DFT results

Calculations on UAgSb2 (P4/nmm) with DFT-PBEsol yield a bulk modulus of 87 GPa. With DFT-r2SCAN, we obtain for Ag1 Cu2 Ga1 Te4 (I-42m, no. 121) a lattice constant a of 6.101 Å, a lattice constant c of 11.83 Å, a density of 6.147 g/cm³, a mean distance to the nearest neighbour of 2.585 Å, a shortest distance from Te to its first shell of neighbours of 2.553 Å and a longest distance from Te to its first shell of neighbours of 2.729 Å. Calculations on Fe3 Ta2 Ti1 (P4/mmm, no. 123) with MACE-MPA-0 (machine-learned potential) (remark: without LO-TO splitting) yield a top optical phonon of 276 cm⁻¹. With PET-OMat-S (machine-learned potential), we obtain for TaFe2 (Fd-3m) a longitudinal speed of sound in a polycrystal of 4.182 km/s, a transverse speed of sound in a polycrystal of 2.392 km/s and an elastic Debye temperature of 335.9 K. With DFT-PBEsol, we obtain for copper carbodiimide (CuCN2) (R-3m, no. 166) a volume of 9.9 Å³ per atom. In the lab, CuCN2 (Cmcm) shows a volume of 10.86 Å³/atom (diffraction). With DFT-PBEsol, we obtain for neptunium tribromide (NpBr3) (P63/m, no. 176) (+2.4% isotropic strain within the (0001) plane) a lattice constant a of 7.974 Å, a lattice constant c of 4.239 Å, a density of 6.782 g/cm³, a mean distance to the nearest neighbour of 2.985 Å, a shortest distance from Br to its first shell of neighbours of 2.985 Å and a longest distance from Br to its first shell of neighbours of 3.640 Å. In the lab, unstrained NpBr3 (P63/m) shows a = 7.917, c = 4.382 Å (diffraction). In the lab, unstrained NpBr3 (α, hexagonal, P63/m) shows a density of 6.62 g/cm³. With DFT-PBEsol, we obtain for Hf2 N4 V1 Zr1 (Pmmm, no. 47) (under 9 GPa pressure) a volume of 10.5 Å³ per atom. Calculations on zircon-type scandium vanadate with DFT-HSE06 yield a computed smallest direct gap of 4.244 eV and a median energy of the optical transitions of 8.590 eV. In experiments on ScVO4 (I41/amd), the optical gap is 3.49 eV (77 K, lowest band of the luminescence excitation spectrum).